First-principles data

With r²SCAN, we obtain for ζ′-Au$_{5}$Sn (remark: doubtful) a density of states within about 0.4 eV of the Fermi energy of 0.238 states/eV per atom.
With PBE, we obtain for orthorhombic TiNiSi (Pnma) a lattice parameter a of 6.159 Å, a b-axis lattice constant of 3.664 Å, a unit cell dimension c of 7.030 Å, a density of 5.638 g/cc, an average nearest-neighbour interatomic distance of 2.401 Å and a shortest interatomic distance d$_{min}$ of 2.308 Å. Experimentally, it has a = 6.139 Å (powder, Guinier X-ray diffraction, on the paper's own axes).
With PBE, we obtain for the (10-10) surface of MgZnSe2 (P63mc) (3.6 Å film) an electron affinity of 3.52 eV.
Calculations on orthorhombic Si$_{7}$Sb (Amm2) (middle pair) with MACE-MPA-0 (machine-learned potential) yield a binding energy E$_{b}$ of the defect pair (negative for attraction) of 0.118 eV.
Calculations on monoclinic Mo$_{4}$S$_{3}$TeSe$_{4}$ (Pm) with LDA yield an E$_{f}$ of -0.79 eV atom⁻¹.
Calculations on orthorhombic RuNiSi$_{2}$ (Pmn2$_{1}$) with MACE-MPA-0 (machine-learned potential) yield an E$_{f}$ of -0.59 eV atom⁻¹.
With PBEsol, we obtain for monoclinic Y$_{2}$Al$_{4}$InGaN$_{8}$ (C2/m) an average distance from In to its 6 nearest neighbors of 2.291 Å and an average distance from Ga to its 6 nearest neighbors of 2.234 Å.
Calculations on the (11$\bar{2}$0) surface plane of rhombohedral ordered Sn$_{0.25}$Si$_{0.75}$ (R3m) (6.1 Å film, hydrogen-capped) with PBEsol yield a VBM depth below vacuum of 4.79 eV.
Calculations on the (110) surface of Na2S (Fm-3m) (20.3 Å film) with PBE (remark: doubtful: it includes the strain energy of another functional's geometry) yield a surface energy per unit area of 0.39 J m⁻².
With PBEsol, we obtain for In2Ga3AlAs6 (Cm) a lattice parameter a of 15.24 Å, a b-axis lattice constant of 4.091 Å and a unit cell dimension c of 9.785 Å.
With r²SCAN, we obtain for Cl on the N site (site 4 of 7) in triclinic Hf$_{7}$ZrCN$_{7}$ (P1) (1 in 14) a lattice parameter a of 3.185 Å, a b-axis lattice constant of 5.516 Å, a unit cell dimension c of 11.50 Å, a ⟨d⟩ from the doped site to its 6 NNs of 2.481 Å and a change in average atomic volume of 2.982 %.
Calculations on the (100) surface of ZrO2 (P42/nmc) (7.1 Å film) with rigid-ion Morse (force field) (remark: doubtful: this method may have relaxed the cell to another structure than the given one) yield a surface energy per unit area of 2.43 J m⁻². When ZrO2 (tetragonal, P42/nmc) is measured, the mean surface energy is 0.9 J/m² (powder, nanostructure, surface enthalpy, nanocrystalline, area from XRD crystallite size, oxide melt solution calorimetry).
Calculations on the (100) surface plane of tetragonal GaAl$_{2}$As$_{3}$ (I$\bar{4}$m2) (4.0 Å film) with HSE06@PBE yield an electron affinity of 3.46 eV.
Calculations on Cu3TaSeS3 (R3m) with PBE yield a longitudinal sound velocity v$_{l}$ (polycrystalline) of 3.666 km s⁻¹, a shear sound speed (polycrystalline) of 2.153 km s⁻¹ and a θ$_{D}$ from elastic constants of 253.8 K.
With PBEsol, we obtain for Si at a substitutional site in hexagonal-diamond Ge (P6$_{3}$/mmc) (1 in 36) a substitutional energy of 0.08 eV.
Calculations on monoclinic ordered Si$_{0.5}$Ge$_{0.5}$O$_{2}$ (P2$_{1}$) with GLLB-SC yield a theoretical band gap E$_{g}$ of 8.02 eV.